DFT results

| Crystal | Space group | System | Functional | Remark | Result | experiment |
|---|---|---|---|---|---|---|
| As4BeGeSiZn | I-4, no. 82 | - | PBEsol | without LO-TO splitting | highest optical phonon frequency at Γ 509 1/cm | - |
| AuSiAs | R3m | +3% uniaxial strain along [11-20], other dimensions held | optB88-vdW | - | ΔE vs. the undeformed cell 6.055 meV atom⁻¹; uniaxial stress (tension positive) 2.674 GPa | - |
| Br2HfSe2 | C2/m, no. 12 | - | r2SCAN+D3(BJ) | - | atomic volume 27.2 A^3/atom | - |
| ScAuO2 | R-3m | +3% biaxial strain in the (0001) plane | r2SCAN | - | calculated E_gap 2.39 eV | - |
| CaHf2O7Zr | C2, no. 5 | +2% biaxial strain in the (001) plane, other dimensions held | PET-MAD-S 1.6 (machine-learned potential) | without LO-TO splitting | highest optical phonon frequency at Γ 811 1/cm | - |
| Li4PdY | F-43m, no. 216 | - | PBEsol | - | lowest zone-center optical phonon frequency (negative if imaginary) 54.58 1/cm | - |
| HNa2SbSr | P4/mmm, no. 123 | - | vdW-DF2 | - | formation enthalpy -0.65 eV per atom | - |
| Cs2PdSe2 | Immm, no. 71 | on the lattice of Cs2PdS2 | HSE06 | - | ⟨dNN⟩ 2.881 Å; average Se-site bond length (2 nearest neighbors) 2.461 Å | - |
| ordered Ta1.5Nb0.5Ni | Fmm2, no. 42 | - | r2SCAN | - | average distance d_avg from Nb to the 15 nearest atoms 2.985 Å | - |
| AcLuTe3 | Cmcm, no. 63 | - | MACE-MPA-0 (machine-learned potential) | without LO-TO splitting | highest optical phonon frequency at Γ 142 1/cm | - |
| Au2BaP4 | I4/mmm, no. 139 | - | r2SCAN | - | formation enthalpy -0.44 eV per atom | - |
| AlAs2Ga2P | P3m1, no. 156 | +0.75% biaxial strain in the (0001) plane | GFN1-xTB (tight binding) | - | ΔE vs. the undeformed cell 1.021 meV atom⁻¹; average in-plane normal stress (+ tensile, − compressive) 0.962 GPa | - |
| Co8Mo | I4/mmm, no. 139 | - | PET-OMat-S (machine-learned potential) | - | Voigt–Reuss–Hill shear modulus 95.94 GPa; VRH-averaged elastic modulus E 243.7 GPa; c11 338.1 GPa; c12 46.79 GPa; c13 141.8 GPa; c33 252.2 GPa | - |
| Au5Ge | C2/m, no. 12 | - | BLYP | doubtful: it relaxed to a cell whose proportions differ from the given one's by over 8% | DOS within ~0.2 eV of EF 0.325 states/eV per atom | - |
| InMg4Pd3 | P4/mmm, no. 123 | on the lattice of Mg4Ag3In | LDA | - | DOS within ~0.2 eV of EF 0.385 states/eV per atom | - |
| B31 NiSi | - | - | AM05 | - | atomic volume 11.7 A^3/atom | volume = 12.10 Å³/atom (diffraction) |
| CdCu2PbS2Se2 | Fmm2, no. 42 | - | HISS+SOC | - | atomic volume 23.4 A^3/atom | - |
| CoGeTi | P63/mmc, no. 194 | - | BEEF-vdW | - | DOS within ~0.2 eV of EF 0.880 states/eV per atom | - |
| ordered Hf0.5Zr0.5GeAs | P4mm, no. 99 | - | optB88-vdW | - | DOS within ~0.2 eV of EF 0.382 states/eV per atom | - |
| IrKS2 | R3m, no. 160 | +3% uniaxial strain along [0001], other dimensions held | LDA | without LO-TO splitting | highest optical phonon frequency at Γ 356 1/cm | - |
| TaTiMo4 | P-3m1 | - | rSCAN | - | DOS within ~0.2 eV of EF 0.746 states/eV per atom | - |
| Cd5ZnSe3STe2 | Cm | - | r2SCAN | - | CBM effective mass 0.11 mₑ | - |
| BeSe2Zn | Pmn21, no. 31 | - | r2SCAN | - | average electronic part of the relative permittivity 5.986; long-wavelength index of refraction (isotropic average) 2.447 | - |
| ordered CsK0.5Rb0.5PtC2 | Cm, no. 8 | -1% biaxial strain in the (010) plane | SCAN0 | - | calculated minimum direct band gap 2.549 eV | - |